DFT results

Task: estimate the r²SCAN+SOC result for ZrCu2Si2 (I4/mmm).
Answer: average DOS within approximately ±0.2 eV of the Fermi level 0.243 states/eV per atom

Task: estimate the DFT-r2SCAN result for F_C in ZnTi4GeC2 (#187) (1 out of 8).
Answer: ΔE_sub -1.1 eV

Q: What does DFT-PBEsol give for V3TiB4 (#8) (remark: doubtful: it relaxed to a cell whose proportions differ from the given one's by over 8%)?
A: The average DOS within approximately ±0.4 eV of the Fermi level is 0.343 states/eV per atom and the alloy formation enthalpy from the Cmcm parent compounds VB and TiB is 1.340 meV per atom.

Q: What does DFT-HSE06 give for V_Ag^0 (site 2 of 3) in ordered BaAg2Sn0.5Ge1.5 (#115) (supercell of 40 atoms)?
A: The average DOS within approximately ±0.4 eV of the Fermi level is 0.443 states/eV per atom.

Q: What does PBE0 give for NiMg2Br6 (#12) (remark: doubtful)?
A: The calculated largest energy gap near the Fermi level is 4.357 eV.

Task: estimate the DFT-r2SCAN result for Ge_P (site 3 of 4) in ordered InP0.5As0.25Sb0.25 (#8) (1 out of 8).
Answer: ΔE_sub 1.3 eV

Task: estimate the TM result for the (001) surface of VNiGe (P21/m) (6.7 Å film).
Answer: work function Φ 4.6 eV

Q: What does DFT-HSE06 give for Pt substituting for Al (site 2 of 2) in D022 TiAl3 (I4/mmm) (1 in 27)?
A: The average DOS within approximately ±0.4 eV of the Fermi level is 0.410 states/eV per atom.

Task: estimate the r²SCAN+D3(BJ) result for a sheet of ScSiTe3 (P-31m) (1 layer).
Answer: formation energy per atom -0.7 eV atom⁻¹

Q: What does r²SCAN+D3(BJ)-ATM give for NbTiCAs (#164)?
A: The cell volume per atom is 14 Å³ per atom.

Q: What does DFT-PBEsol give for Co5Fe(10-10) surface (#164) (film thickness 6.8 Å) (remark: doubtful: the cells may differ in a second way, such as a distortion that only some of them made, so their differences needn't come from the stated change)?
A: The net magnetization is 1.8 Bohr magnetons per atom.

Q: What does DFT-r2SCAN give for Hg substituting for Al (site 2 of 2) in Ga2AlN3 (Pm) (1 in 8)?
A: The calculated largest energy gap near the Fermi level is 2.302 eV and the calculated E_gap (HOMO-LUMO) is 0.000 eV.
Experimentally, Ga2AlN3 (alloy, P63mc) has a band gap of 4.09 eV (film, photoluminescence peak).